Simulation summary

revTPSS predicts that LaLu₂O₆Y (Pm, no. 6) (ε_[100] = +1%, uniaxial) has a directional harmonic mean hole mass ⟨1/mh*⟩⁻¹ of 0.975 mₑ, an E_strain of -1.964 meV atom⁻¹ and an applied uniaxial stress (σ > 0 for tension) of 1.247 GPa.

When ZrTiO4 (Pbcn) is measured, the formation enthalpy is -2024.1 kJ/mol, or -3.4964 eV/atom (298 K). LDA predicts that ordered Zr₀.₅Ti₀.₅O₂ (R3̄m, no. 166) has a formation energy of -3.52 eV/atom.

PET-OMAD-S (machine-learned potential) gives AgAlCu (R3m, no. 160) a formation energy of -0.05 eV/atom.

PBEsol predicts that ordered Ta₀.₁₂₅Nb₀.₈₇₅N (Fmm2, no. 42) (ε_[001] = -2%, uniaxial) (remark: doubtful: the average over energy may be far from the value at the Fermi level itself, and can even change the other way) has a density of states within about 0.4 eV of the Fermi energy of 0.115 states/eV per atom.

vdW-DF2 predicts that CoCu₃ (R3̄m, no. 166) has a density of states within about 0.2 eV of the Fermi energy of 0.633 states/eV per atom, a mean Fermi velocity ⟨vF⟩ of 4.610 10⁵ m/s, a spin polarization near the Fermi level of -50.98 % and a maximum local spin moment of 1.702 Bohr magnetons.

PBEsol predicts that ZrV2 (I4/mmm) has a density of states within about 0.2 eV of the Fermi energy of 1.297 states/eV per atom.

Experiment gives Li3OCl (Pm-3m) a = 3.91 Å (antiperovskite). PBEsol gives antiperovskite lithium oxide chloride a lattice constant a of 3.839 Å, a mass density of 2.120 g/cm³ and an average nearest-neighbor distance of 2.079 Å.

In experiments on YNbO4 (monoclinic fergusonite, C2/c), the band gap is 4.55 eV (powder, UV-vis diffuse reflectance). LDA gives YNbO₄ (yttrium orthoniobate) (Cmmm, no. 65) a calculated energy gap of 2.25 eV.

As measured, RbBr (Fm-3m) has a band gap of 7.4 eV (rocksalt). GW (G₀W₀@LDA) gives rock-salt rubidium bromide a calculated Eg^dir of 6.687 eV.

PBE+D3 gives MgZnO2 (P3m1) (-0.75% uniaxial strain along [0001]) a directional harmonic mean hole mass ⟨1/mh*⟩⁻¹ of 1.088 mₑ.

PBEsol predicts that N₃NbTa₂ (Imm2, no. 44) (+3.6% axial strain along [001] at fixed cross-section) has an average nearest-neighbor distance of 2.228 Å, a smallest first-neighbour distance of niobium of 2.234 Å and a distance from niobium to the furthest atom in its first coordination sphere of 2.282 Å.

PBEsol gives Nb₂O₉Pb₃Sn (P4/mmm, no. 123) a density of states within about 0.4 eV of the Fermi energy of 0.289 states/eV per atom.